Calculated properties

Ca2Fe7O11 (space group C2/m, No. 12) | r2SCAN+U | volume: 10.7 Å³ per atom
Y2MnCrO6 (space group P21/c, No. 14) | r2SCAN | volume: 11.1 Å³ per atom
ZnAl2GeN4 (space group I-42m) | r2SCAN+rVV10 | volume: 10.8 Å³ per atom
calcium sulphate (space group Pnma, No. 62) | r2SCAN | volume: 13.9 Å³ per atom; vs observed: CaSO4 (Cmcm): volume = 12.72 Å³/atom (diffraction)